DFT results

With r²SCAN, we obtain for Nb2AlCo5 in C222 a crystal density of 8.319 g cm⁻³, a ⟨d_NN⟩ of 2.523 Å, a lattice parameter a of 5.172 Å, a b-axis lattice constant of 7.480 Å, a lattice constant c of 5.236 Å and a mean nearest-neighbour (NN) distance of aluminum for a coordination number of 12 of 2.629 Å.

With HSE06, we obtain for Ca3Au4Ge2 in C2/m (remark: doubtful: it includes the strain energy of another functional's geometry) a formation energy per atom of -0.67 eV atom⁻¹.

Calculations on the point defect Hg_In (site 2 of 3) in indium sulfide in #141 (substitution level 1/16) with r2SCAN+rVV10 yield an energy of substitution of 2.39 eV.

With r2SCAN+rVV10, we obtain for Mn2CoS5O in #8 a mean atomic volume of 16.8 Å³/atom.

Calculations on La2PtAl3 in #166 with r²SCAN yield a lattice parameter a of 5.667 Å and a lattice constant c of 13.70 Å.

Calculations on KBiO2 in #15 with MACE-MPA-0 (machine-learned potential) yield a mean atomic volume of 20.4 Å³/atom. In experiments on it, the volume is 18.92 Å³/atom (diffraction).

Calculations on the point defect V_Na[0] in Na3Ca3AlSb4 in #186 (calculated in a cell of 44 atoms) with DD-RSH-CAM yield a theoretical widest DOS gap near the Fermi level E_F of 0.682 eV and a maximum local spin moment of 0.068 μB.

With OFR2, we obtain for Pb3SSe2 in #11 (remark: doubtful) a harmonic mean of the directional hole effective masses of 0.141 m₀.

Calculations on K3ScH4F2 in #2 with PET-MAD-S 1.6 (machine-learned potential) yield a mean atomic volume of 17.6 Å³/atom.

Calculations on Sc2Co3Sn2 in Cm with r²SCAN yield a mean atomic volume of 16.3 Å³/atom.

Calculations on the point defect Ni_Co in Fe2CoPd9 in #123 (substitution level 1/4) with vdW-DF2 yield a density of states within about 0.4 eV of the Fermi energy of 1.151 states/eV per atom, a DOS spin polarization near E_F of -50.57 %, a total spin moment per cell of 43.09 μB and a maximum local spin moment of 3.130 μB.

Calculations on the point defect V_Se[0] (site 1 of 3) in Ge4Se3Te in #6 (calculated in a cell of 32 atoms) with r2SCAN+rVV10 yield an average outward movement of the atoms coordinating the defect site of -0.454 Å and a maximum host-atom displacement of 0.504 Å.